In3ScO6 (R-3), on the lattice of Y3ScO6
functional: LAK
harmonic average of the effective mass of holes over crystal directions: 2.432 m_e

Al2Cu6CoRu3 (No. 8)
functional: r2SCAN meta-GGA
magnetic moment per atom: 0.2 Bohr magnetons per atom

GeAs2Te4 (R-3m), -1% biaxial strain in the (0001) plane
functional: r2SCAN+rVV10
unit cell dimension a: 4.048 Å
cell length c: 40.76 Å
ρ_calc: 6.311 g/cc
average nearest-neighbor distance: 2.864 Å
min. Te–1NN distance: 2.819 Å
first-shell Te bond distance (max.): 2.992 Å
experimental value: unstrained GeAs2Te4 (trigonal, R-3m): a = 4.083, c = 40.38 Å, density 6.26 g/cm³ (X-ray density)

Ti2YS4I (No. 123)
functional: PET-OMAD-S (machine-learned potential)
V/N: 25 Å^3/atom

InAlFe3Si3 (No. 2), (001)-plane biaxial strain: +2%
functional: HSE06 hybrid DFT
V/N: 13 Å^3/atom

IrTeBr (C2/m)
functional: r2SCAN+D3(BJ)
m_e*: 0.47 m_e

Ga3InN2As2 (No. 8), at 3 gigapascals
functional: PET-MAD-S 1.6 (machine-learned potential)
V/N: 17 Å^3/atom

Nb2MoWS6Se2 (P1), -2% biaxial strain in the (001) plane
functional: DFT-LDA
N(E) within ~0.4 eV of E_F: 0.488 states/eV per atom

CBr2S4 (No. 33)
functional: HSE06 hybrid DFT
calculated band gap: 2.7 eV

Pb2AgAu2Ni3 (No. 38)
functional: PET-OMat-S (machine-learned potential)
softest optical mode frequency at q = 0 (negative if unstable): 32.35 cm⁻¹

Zn2BaCs2Te4 (No. 12)
functional: DFT (PBEsol)
K_0: 17 GPa

Ga2PdAu2La (No. 164)
functional: DFT (PBEsol)
N(E) within ~0.2 eV of E_F: 0.406 states/eV per atom

HfSiO4 (F-43m), +1.2% uniaxial strain along [110]
functional: r2SCAN meta-GGA
static dielectric constant: 4
experimental value: unstrained HfSiO4 (amorphous): static permittivity 11

Ni2Si (Fm-3m)
functional: RPA@r2SCAN
remark: doubtful: it includes the strain energy of another functional's geometry
E_form: -0.3 eV atom⁻¹
experimental value: Ni2Si (orthorhombic, Pnma): formation enthalpy -34.1 kcal/mol (298 K)

Co2Ta (No. 227), (001)-plane biaxial strain: +1.5%
functional: r2SCAN meta-GGA
magnetic moment per atom: 1.1 Bohr magnetons per atom

SbAlI6 (C2/m)
functional: rev-vdW-DF2
calculated minimum vertical band gap: 1.896 eV

Zr27O49 (No. 156), (11-20)-plane biaxial strain: +0.8%
functional: r2SCAN meta-GGA
strain along the (11-20) plane normal: -0.772 %

ordered In0.6Ga0.4P (No. 119)
functional: r2SCAN meta-GGA
ρ_calc: 4.527 g/cc
average nearest-neighbor distance: 2.452 Å
unit cell dimension a: 4.035 Å
cell length c: 28.78 Å
mean P-site bond distance (CN = 4): 2.480 Å

Cd4GeTe5 (No. 166), lattice parameters set to Cd4SnTe5 values
functional: r2SCAN meta-GGA
average nearest-neighbor distance: 3.038 Å
mean Ge-site bond distance (CN = 6): 3.026 Å

Cd2SiGeP3Bi (No. 1)
functional: r2SCAN meta-GGA
m_e*: 0.09 m_e

FeAgI4 (No. 5)
functional: PET-OMat-S (machine-learned potential)
modulus of rigidity (Hill average): 2.88 GPa
Young's modulus (Voigt–Reuss–Hill average): 6.90 GPa
Poisson's ratio (Hill): 0.198
longitudinal sound speed in the polycrystalline material: 1.336 km s⁻¹
transverse elastic wave velocity in the polycrystal: 0.820 km s⁻¹
Debye characteristic temperature from elastic data: 76.67 K

Sc6AsP2Sb3 (No. 12)
functional: HSE06 hybrid DFT
N(E) within ~0.4 eV of E_F: 0.145 states/eV per atom

NiInSn (R3m)
functional: RPA@r2SCAN
E_form: 0.1 eV atom⁻¹

RhFeTiGe (No. 216)
functional: DFT (PBEsol)
single-crystal elastic constant C12: 217.1 GPa
single-crystal elastic constant C44: 89.58 GPa
largest single-site spin moment (m_max): 0.997 μ_B
Poisson's ratio (Hill): 0.436

LaMnSiN (P4/nmm), -1.2% uniaxial strain along [001]
functional: DFT-LDA
N(E) within ~0.2 eV of E_F: 0.434 states/eV per atom
spin polarization around the Fermi energy: 31.00 %
largest single-site spin moment (m_max): 1.253 μ_B
spin-orbit-induced magnetic anisotropy energy (positive for an easy axis): 0.024 meV atom⁻¹
MAE per unit volume (positive for easy-axis anisotropy): 0.257 MJ/m³
orbital moment of the most magnetic element: 0.037 μ_B

Mn2Co4SiGe (P4/mmm), +1% biaxial strain in the (001) plane
functional: PBEsol+DMFT
largest persistent d-electron local moment in the paramagnet: 3.421 μ_B
largest instantaneous d-shell magnetic moment: 3.597 μ_B

C14H4Te12 (No. 2)
functional: r2SCAN+D3(BJ)
ρ_calc: 4.518 g/cc
average nearest-neighbor distance: 1.576 Å
unit cell dimension a: 6.881 Å
unit cell dimension b: 6.909 Å
cell length c: 14.03 Å
mean Te-site bond distance (CN = 2): 2.107 Å

V2MgO2F8 (No. 12), (001)-plane biaxial strain: +1%
functional: rev-vdW-DF2
calculated minimum vertical band gap: 3.208 eV

PtCu4Ag2 (No. 44)
functional: r2SCAN meta-GGA
first-shell Ag bond distance (max.): 2.944 Å

Ni3IrV4 (No. 166)
functional: MACE-MPA-0 (machine-learned potential)
V/N: 13 Å^3/atom

Mg4WTe3O16 (C2)
functional: PET-OMAD-S+D3(BJ) (machine-learned potential)
V/N: 11 Å^3/atom

moganite (SiO2), (010)-plane biaxial strain: -0.8%
functional: HSE06 hybrid DFT
calculated band gap: 7.8 eV
experimental value: SiO2 (P3221): optical gap 8.5 eV (the onset of absorption, not the exciton's peak, at 80 K, by optical absorption, on a single crystal)